When a neutral Mg vacancy in MgLaCuZn (space group F-43m) (32-atom cell) is calculated with PBEsol, the electronic density of states near the Fermi level (within about 0.4 eV) is 0.532 states/eV per atom.
When Zn substituting for Co (next to 2 Co, 6 Ni and 4 Pt) in Co3Pt2Ni3 (space group P-4m2) (1 in 12) is calculated with r2SCAN (remark: doubtful: it includes the strain energy of another functional's geometry), the substitution energy is -0.46 eV.
We ran vdW-DF-C09 on Ag3 Ca1 Ga3 (space group P2_1/m) and found that its computed E_gap is 0.00 eV.
We ran HISS on Pt7 Rh3(100) (space group C2/m) (20.6 Å thick film) (remark: doubtful: it includes the strain energy of another functional's geometry) and found that its surface formation energy is 2.05 J/m^2.
When a Ni-on-Cu substitution (Ni_Cu) in Cu1 Rh2 Si1 (space group Fm-3m) (1 out of 8) is calculated with HSE06 (remark: doubtful), the substitution energy is 0.00 eV.
When a neutral Ga-on-Mn antisite in MnRh4CuGa2 (space group P4/mmm) (32-atom cell) is calculated with r2SCAN (remark: not the ground state), the mean outward relaxation of the nearest neighbours around the defect is -0.039 angstrom and the greatest distance moved by any host atom is 0.039 angstrom.
When B1 Co2 Fe1(010) (space group Pnma) (16.3 Å thick film) is calculated with HISS, the electronic density of states near the Fermi level (within about 0.2 eV) is 0.198 states/eV per atom and the spin polarisation near the Fermi level is 0.90 %.
We ran r2SCAN on an Al-on-Sn substitution (Al_Sn) (site 2 of 3) in Bi3 Sb1 Sn3 (space group P-1) (16.7% Al doping) and found that its lattice parameter a is 7.024 angstrom, its lattice constant b is 6.961 angstrom, its unit cell dimension c is 9.329 angstrom, its mean distance between the dopant and its 6 nearest neighbours is 2.974 angstrom and its volume change per atom is -2.258 %.
We ran LDA on a neutral Ni-on-Al antisite (Ni_Al) (next to 2 Al, 8 Cu and 2 Ti) in Al2 Cu4 Ni1 Ti1 (space group Pmmm) (32-site supercell, all Δμ = 0 relative to the elemental phases) (remark: doubtful: it includes the strain energy of another functional's geometry) and found that its formation energy is 0.24 eV.
When Co2 Ni1 Ru2 Si10 (space group C2/m) is calculated with WC, the computed E_gap is 0.00 eV.
When a Pb-on-In substitution (Pb_In) in In1 Sn1 (space group P-6m2) (1 out of 18) is calculated with r2SCAN, the mean distance between the dopant and its 12 nearest neighbours is 3.407 angstrom and the volume change per atom is 0.598 %.
When Al2 In1 Sb3 (space group Cmc2_1) is calculated with PBEsol, the bulk modulus B is 50 GPa.
When Ru substituting for Ir (site 3 of 4) in V2IrCoGe2 (space group Pm) (1 in 8) is calculated with PBEsol, the substitution energy is 1.13 eV.
We ran vdW-DF-cx on a neutral Ba monovacancy (V_Ba) (site 1 of 2) in Ba3 Fe2 O9 Y1 (space group P-3m1) (30-site supercell, all Δμ = 0 relative to the elemental phases) (remark: doubtful: it includes the strain energy of another functional's geometry) and found that its formation energy is 9.22 eV.
When Ca5 Mn1 P4 (space group Cm) is calculated with PBEsol (remark: not the ground state), the magnetization M is 0.50 μB/atom.
We ran PET-MAD-S 1.6+D3(BJ) (machine-learned potential) on Hf5SSe8Te (space group Cm) and found that its average volume per atom is 25.4 A^3/atom.
When Co2 Pt1 W1(100) (space group I-4m2) (9.1 Å thick film) is calculated with r2SCAN, the surface formation energy is 2.93 J/m^2.
When a neutral Al-on-Sb antisite (site 2 of 5) in Ga2Al5As2Sb5 (space group R3m) (42-atom cell) is calculated with LDA (remark: doubtful: the moment doesn't fit the electron count, so bands are partly filled on this k-mesh), the net spin magnetic moment per cell is 0.664 Bohr magnetons and the maximum spin magnetic moment on a single atom is 0.046 Bohr magnetons.
When Al2 Ba1 Pt1(11-20) (space group R3m) (6.5 Å thick film) is calculated with r2SCAN (remark: doubtful), the electronic density of states near the Fermi level (within about 0.2 eV) is 0.757 states/eV per atom.
We ran HSE06@PBE on the (001) surface of SnO2 (space group Fd-3m) (11.2 Å film) and found that its computed smallest valence-to-conduction band gap at the same k-point is 2.650 eV. In the lab, bulk SnO2 (rutile, P42/mnm) shows a band gap of 3.7 eV.
We ran TASK on a two-dimensional (2D) nanosheet of Ga1 I4 Y1 (space group C2/m) (N = 3 layers) and found that its electron affinity is 3.18 eV.
When the (11-20) surface of YbHgSn (space group P63mc) (7.2 Å film) is calculated with HSE06 (remark: doubtful), the electron affinity is 3.97 eV.
When Ta substituting for Ti (site 2 of 2) in Ti2Ir3Rh3 (space group P-6m2) (1 in 6) is calculated with r2SCAN, the substitution energy is 0.12 eV.
We ran rev-vdW-DF2 on Ga1 In1 N2 (space group P-4m2) and found that its computed largest eigenvalue gap in the neighborhood of the Fermi level is 0.228 eV and its computed E_gap (HOMO-LUMO) is 0.228 eV. Measurements on In0.5Ga0.5N (alloy, wurtzite, P63mc) find a band gap of 1.75 eV (film, 295 K, optical absorption).